DFT results

## tetradymite-type Sb<sub>2</sub>Te<sub>2</sub>Se in R-3m, No. 166
r²SCAN+rVV10 results
area-normalized exfoliation energy: 19.9 meV Å⁻²
isolated-layer ionization energy IE (work function if metallic): 5.084 eV
net magnetic moment per unit area of a freestanding monolayer: 0 μB per nm²
calculated monolayer E<sub>g</sub>,dir − E<sub>g</sub>: 0.21 eV
calculated E<sub>g</sub>(monolayer) − E<sub>g</sub>(bulk): 0.66 eV

## Ca2Zn2As3 in C2/m
DFT (r2SCAN) results
calculated E<sub>g</sub>: 0.5 eV

## TiV<sub>2</sub>O<sub>7</sub> in Pa-3, No. 205
hybrid DFT (HSE06) results
formation energy: -2.7 eV per atom

## AgZnGaSe<sub>3</sub> in I-42d, No. 122, neutral Ag vacancy, in the silver-rich limit
r²SCAN+rVV10 results
formation enthalpy: 0.6 eV

## Ca<sub>2</sub>NdNbO<sub>6</sub> in Pc, No. 7
hybrid DFT (HSE06) results
remark: 4f levels left out
calculated E<sub>g</sub>: 5.3 eV

## Ti<sub>2</sub>Cu in I4/mmm, No. 139
DFT (r2SCAN) results
formation energy: -0.1 eV per atom
experiment: formation enthalpy -24.6 kJ/mol (calorimetry)

## Ge<sub>3</sub>AsTe<sub>4</sub> in Imm2, No. 44, neutral Ge vacancy, in the germanium-rich limit
r²SCAN+rVV10 results
formation enthalpy: -0.7 eV

## BaSbTe<sub>3</sub> in P2<sub>1</sub>2<sub>1</sub>2<sub>1</sub>, No. 19
the study of doping limits (r²SCAN+rVV10, against HSE06's band edges) results
depth of the n-type pinning level below the bottom of the conduction band: 0.19 eV
p-type doping limit relative to the valence band maximum: -0.14 eV
min(n-type doping limit below CBM, p-type doping limit above VBM): -0.14 eV

## Ta<sub>2</sub>CBi in P6<sub>3</sub>/mmc, No. 194
DFT (r2SCAN) results
volume per atom: 17 A^3/atom

## RbLi2PSe4 in I-42m, #121
r²SCAN+rVV10 results
calculated density: 3.64 g/cm3
formation energy ΔE<sub>cp</sub> relative to the most competing phases: 4 meV per atom
cohesive energy: 3.26 eV per atom

## Rb<sub>2</sub>Sn<sub>2</sub>O<sub>3</sub> in R-3m, No. 166
r²SCAN+rVV10 results
formation energy: -1.6 eV per atom

## La2MgCo2 in Cmmm, (010) surface
DFT (PBEsol) results
electron work function: 3.3 eV

## zinc nitride in Ia-3, No. 206, interstitial Al atom
DFT (r2SCAN) results
net spin moment change of the simulation cell after inserting one aluminum atom: 0.00 μ_B

## scheelite strontium tungstate in I4<sub>1</sub>/a, No. 88
derived from a search for surface states (r²SCAN) results
fraction of the bulk semilocal band gap retained at the surface: 99 %

## tantalum digermanide in P6<sub>2</sub>22, No. 180
DFT (PBEsol) results
net spin moment: 0.0 μ_B/atom

## Sb2SiTe4 in R3m
r²SCAN+rVV10 results
incompressibility: 33 GPa

## W<sub>2</sub>Si in Fddd, No. 70
r²SCAN-L results
calculated density: 15.10 g/cm3
DOS at E<sub>F</sub>: 0.42 per eV per atom

## BaSr<sub>4</sub>U<sub>3</sub>O<sub>14</sub> in Cmce, No. 64, (110) surface plane
DFT (r2SCAN) results
E<sub>surf</sub>: 1.0 J m⁻²

## HfSi<sub>53</sub> in F-43m, No. 216
hybrid DFT (HSE06) results
calculated density: 2.51 g/cm3
formation energy ΔE<sub>cp</sub> relative to the most competing phases: 82 meV per atom

## Hg<sub>2</sub>MnBr<sub>6</sub> in P-31m, No. 162
r²SCAN+rVV10 results
largest local moment: 4.51 μ_B
magnetic polarization J: 0.00 T
energy gain of the FM state over the most stable alternative spin configuration: -2 meV per magnetic atom

## MgIn2O4 in P4122, (001) surface, atoms: as cut, against: water
r²SCAN+rVV10 results
semilocal IP: 5.87 eV
semilocal EA: 3.78 eV

## monazite lanthanum chromate(V)
r²SCAN+rVV10 results
calculated density: 5.21 g/cm3
formation energy ΔE<sub>cp</sub> relative to the most competing phases: -2 meV per atom
cohesive energy: 6.09 eV per atom

## Hf<sub>2</sub>MoSi<sub>2</sub> in P4/mbm, No. 127
r²SCAN, from the Fermi surface results
average plasma frequency ω<sub>p</sub>: 2.48 eV

## Mg<sub>4</sub>HfN<sub>4</sub> in P-1, No. 2
DFT (r2SCAN) results
calculated E<sub>g</sub>: 1.8 eV

## ZnBeSe<sub>2</sub> in I-42d, No. 122
the study of doping limits (r²SCAN+rVV10, against HSE06's band edges) results
p-type doping limit relative to the valence band maximum: -0.55 eV
depth of the n-type pinning level below the bottom of the conduction band: 0.87 eV

## La2HgO4 in C2/m
DFT (r2SCAN) results
incompressibility: 98 GPa

## tetragonal lanthanum vanadate, Ti on the vanadium site
the study of a defect (r²SCAN, along one configuration coordinate) results
defect emission linewidth (FWHM) at T = 300 K: 0.64 eV
Huang-Rhys factor of the defect: 17.8

## BaRhAs in P2<sub>1</sub>3, No. 198
DFT (r2SCAN) results
calculated density: 6.99 g/cm3
formation energy ΔE<sub>cp</sub> relative to the most competing phases: -77 meV per atom
cohesive energy: 4.47 eV per atom
DOS at E<sub>F</sub>: 0.27 per eV per atom

## barium calcium tungstate in Fm-3m, No. 225
r²SCAN+U results
calculated E<sub>g</sub>: 3.4 eV
experiment: Ba2CaWO6 (I4/m): band gap 3.6 eV (powder, diffuse reflectance)

## Sc<sub>16</sub>MnAl<sub>47</sub> in I4/mmm, No. 139, ISPIN = 1
DFT (r2SCAN) results
formation energy: -0.5 eV per atom

## tetragonal double perovskite Sr<sub>2</sub>GaSbO<sub>6</sub>, (001) surface plane
band alignment in G0W0 (on r²SCAN's bands) results
remark: from the mean of two faces 2.2 eV apart; about 2.0 eV more on a face of like energy
E<sub>vac</sub> − E<sub>VBM</sub> (G0W0, lowest-energy surface): 6.66 eV
G0W0 electron affinity of the most stable surface: 2.69 eV

## MgIn2N2 in R-3m
hybrid DFT (HSE06) results
calculated E<sub>g</sub>: 1.1 eV